compound	space group	lab value	method	result
Rb3Hg2Cl7	I4/mmm, no. 139	-	HSEsol	computed direct gap E_g^dir 3.04 eV; computed band gap including spin-orbit coupling 1.50 eV; D_calc 4.16 g/cc; formation energy ΔE_cp relative to the most competing phases 23 meV per atom
Sn4As2Se	P-3m1	-	r2SCAN+rVV10	computed band gap 0.00 eV
AgTaS3	Pnma, no. 62	-	r2SCAN	computed band gap 0.64 eV
CuGaO2	Pna21, no. 33	optical gap 1.47 eV (at an unstated temperature, by diffuse reflectance, on a powder)	HSE06	computed band gap 1.55 eV